DFT results

We ran DFT-PBE on NTaTi in Cmmm, no. 65 and found that its cell parameter a is 7.009 Å, its lattice parameter b is 7.248 Å, its c lattice constant is 3.073 Å, its volumetric mass density is 10.33 g/cm3, its mean nearest-neighbour distance is 2.083 Å and its shortest interatomic contact is 2.074 Å.
When the point defect P_{Se} (site 1 of 4) in BiSbSe2Te in Cm, no. 8 (1-in-12 replacement) is calculated with r2SCAN+D3(BJ), the cell parameter a is 7.225 Å, the lattice parameter b is 12.47 Å, the c lattice constant is 10.04 Å, the average distance from the dopant site to its 3 nearest neighbors is 2.689 Å and the volumetric strain based on volume per atom is -1.851 %.
When the point defect S_{Br} (site 1 of 2) in ordered LiBr0.5Cl0.5 in Imma, no. 74 (1-in-8 replacement) is calculated with DFT-PBEsol, the cell parameter a is 7.374 Å, the lattice parameter b is 10.48 Å, the c lattice constant is 7.469 Å, the average distance from the dopant site to its 6 nearest neighbors is 2.607 Å and the volumetric strain based on volume per atom is -0.852 %.
When the point defect C_{Ge} in GePb in F-43m, no. 216 (1-in-16 replacement) is calculated with DFT-PBE, the cell parameter a is 6.381 Å, the average distance from the dopant site to its 4 nearest neighbors is 2.408 Å and the volumetric strain based on volume per atom is -3.125 %.
When Hf substituting for Ti in Ti3Al in P63/mmc (under -2.25% of biaxial strain in the (0001) plane, 1 in 18) is calculated with DFT-PBEsol, the cell parameter a is 5.555 Å, the c lattice constant is 4.695 Å, the average distance from the dopant site to its 12 nearest neighbors is 2.845 Å and the volumetric strain based on volume per atom is 0.743 %.
When the point defect Ga_{Si} in ordered CdGe0.5Si0.5O3 in R3, no. 146 (1-in-4 replacement) is calculated with DFT-r2SCAN, the cell parameter a is 5.044 Å, the c lattice constant is 14.97 Å, the average distance from the dopant site to its 6 nearest neighbors is 1.983 Å and the volumetric strain based on volume per atom is 1.573 %.
We ran DFT-PBE on Mo4TaTi in Amm2, no. 38 and found that its cell parameter a is 4.487 Å, its lattice parameter b is 3.190 Å and its c lattice constant is 13.54 Å.
When ZrTiGe2Si2 in C2 is calculated with DFT-PBEsol, the cell parameter a is 5.012 Å, the lattice parameter b is 8.572 Å, the c lattice constant is 5.085 Å, the volumetric mass density is 5.946 g/cm3, the mean nearest-neighbour distance is 2.630 Å and the avg. distance from Zr to its 10 NNs is 2.788 Å.
When Ba substituting for K in K2NiO2 in I4/mmm (under -1% of biaxial strain in the (001) plane, 1 in 10) is calculated with DFT-PBEsol, the cell parameter a is 3.879 Å, the c lattice constant is 12.68 Å and the volumetric strain based on volume per atom is -0.071 %.
When Ru in Fm-3m is calculated with DFT-PBEsol, the cell parameter a is 3.768 Å.
We ran DFT-PBE on the point defect Ir_{Pt} in Al3CoNiPt in C2/m, no. 12 (1-in-4 replacement) and found that its cell parameter a is 8.363 Å, its lattice parameter b is 5.907 Å, its c lattice constant is 6.619 Å, its average distance from the dopant site to its 14 nearest neighbors is 2.735 Å and its volumetric strain based on volume per atom is -0.560 %.
When the point defect Cl_{S} in 1T-hafnium disulphide in P-3m1, no. 164 (12.5% Cl-doped) is calculated with PBE+D3(BJ), the cell parameter a is 3.579 Å, the c lattice constant is 5.836 Å, the average distance from the dopant site to its 3 nearest neighbors is 2.646 Å and the volumetric strain based on volume per atom is -0.315 %.
We ran DFT-PBEsol on Co6TaW in P4/mmm, no. 123 and found that its cell parameter a is 5.046 Å, its c lattice constant is 3.566 Å, its volumetric mass density is 13.14 g/cm3, its mean nearest-neighbour distance is 2.499 Å and its avg. distance from W to its 12 NNs is 2.508 Å.
We ran PBE+D3(BJ) on Bi4Sb2Te9 in Cm, no. 8 and found that its cell parameter a is 22.60 Å, its lattice parameter b is 4.347 Å, its c lattice constant is 10.37 Å, its volumetric mass density is 7.484 g/cm3, its mean nearest-neighbour distance is 3.065 Å and its angle β between the conventional lattice vectors a and c is 104.0 deg.
In the lab, MnWO4 (P2/c) shows a = 4.83, b = 5.76, c = 4.994 Å (X-ray diffraction, on the paper's own axes) and a density of 7.2 g/cm³ (huebnerite, mineral, from specific gravity). We ran DFT-PBEsol on manganese(II) tungstate (MnWO4) in P2/c, no. 13 and found that its cell parameter a is 4.733 Å, its lattice parameter b is 5.712 Å, its c lattice constant is 4.983 Å, its volumetric mass density is 7.466 g/cm3, its mean nearest-neighbour distance is 1.897 Å and its angle β between the conventional lattice vectors a and c is 91.17 deg.
We ran DFT-PBEsol on Fe5CoNi2 in Cmm2 and found that its cell parameter a is 2.924 Å, its lattice parameter b is 3.847 Å, its c lattice constant is 15.42 Å, its volumetric mass density is 8.722 g/cm3, its mean nearest-neighbour distance is 2.407 Å and its shortest interatomic contact is 2.398 Å.
We ran DFT-PBEsol on As2GaIn2Sb in P3m1, no. 156 and found that its cell parameter a is 4.308 Å and its c lattice constant is 10.62 Å.
When ZrTiPt2Sn2 in R3m is calculated with DFT-r2SCAN, the cell parameter a is 4.447 Å and the c lattice constant is 21.80 Å.
When the point defect W_{Mo} (site 2 of 2) in molybdenum mononitride (MoN) in P6_3/mmc, no. 194 (25% W-doped) is calculated with DFT-r2SCAN, the cell parameter a is 2.846 Å, the c lattice constant is 11.47 Å, the average distance from the dopant site to its 6 nearest neighbors is 2.215 Å and the volumetric strain based on volume per atom is 0.305 %.
We ran rev-vdW-DF2 on the point defect Si_{Sb} (next to 3 S and 3 Te) in GeS2Sb2Te2 in R3m, no. 160 (1-in-8 replacement) and found that its cell parameter a is 4.054 Å, its c lattice constant is 38.55 Å, its average distance from the dopant site to its 6 nearest neighbors is 2.701 Å and its volumetric strain based on volume per atom is -1.682 %.
When the point defect Ti_{V} (8-fold site) in LiO5V2 in Pnma, no. 62 (1-in-8 replacement) is calculated with DFT-r2SCAN, the cell parameter a is 7.555 Å, the lattice parameter b is 6.601 Å, the c lattice constant is 7.523 Å, the average distance from the dopant site to its nearest neighbor is 1.730 Å and the volumetric strain based on volume per atom is 0.195 %.
We ran DFT-PBEsol on the point defect Ge_{Ga} (site 3 of 3) in ordered In0.5Ga1.5O3 in R3, no. 146 (1-in-12 replacement) and found that its cell parameter a is 5.159 Å, its c lattice constant is 13.73 Å, its average distance from the dopant site to its 6 nearest neighbors is 1.967 Å and its volumetric strain based on volume per atom is 1.122 %.
We ran DFT-PBEsol on I substituting for Se in PdSeS in P21/c (1 in 8) and found that its cell parameter a is 5.546 Å, its lattice parameter b is 5.679 Å, its c lattice constant is 7.984 Å, its average distance from the dopant site to its 3 nearest neighbors is 2.764 Å and its volumetric strain based on volume per atom is 5.093 %.
When Sb substituting for Nb in TaNbS3Se in P3m1 (1 in 4) is calculated with PBE+D3(BJ), the cell parameter a is 3.382 Å, the c lattice constant is 12.13 Å, the average distance from the dopant site to its 6 nearest neighbors is 2.626 Å and the volumetric strain based on volume per atom is 2.925 %.